{"formula": "Cu6GaBi", "sg": "Pmm2, no. 25", "xc": "PET-OMat-S (machine-learned potential)", "mean atomic volume [Å³ per atom]": 14.5}
{"formula": "Al2PSb", "sg": "R3m", "case": "-0.8% biaxial strain in the (11-20) plane", "xc": "GGA-PBEsol", "mean atomic volume [Å³ per atom]": 24.4}
{"formula": "FeCo2", "sg": "C2/m, no. 12", "case": "-0.75% [001] uniaxial strain", "xc": "MEAM (force field)", "mean atomic volume [Å³ per atom]": 11.3}
{"formula": "YH2F", "sg": "P4/mmm, no. 123", "case": "at a pressure of 3 GPa", "xc": "GGA-PBEsol", "mean atomic volume [Å³ per atom]": 18.2}
{"formula": "ZrSnGe4Si2O16", "sg": "Cm, no. 8", "case": "-2.4% [001] uniaxial strain", "xc": "rigid-ion Morse (force field)", "remark": "doubtful: the cell isn't fully relaxed", "mean atomic volume [Å³ per atom]": 9.8}
{"formula": "YGa4N5", "sg": "R-3m, no. 166", "xc": "GGA-PBE", "mean atomic volume [Å³ per atom]": 10.9}
{"formula": "ScTe", "sg": "Fm-3m, no. 225", "xc": "PET-MAD-S 1.6 (machine-learned potential)", "mean atomic volume [Å³ per atom]": 25.4, "expt.": "ScTe (P63/mmc): volume 24.71 Å³/atom (293 K, diffraction)"}
{"formula": "Nb2CuAl", "sg": "Pmmm", "case": "-0.5% biaxial strain in the (001) plane", "xc": "r²SCAN", "mean atomic volume [Å³ per atom]": 15.7}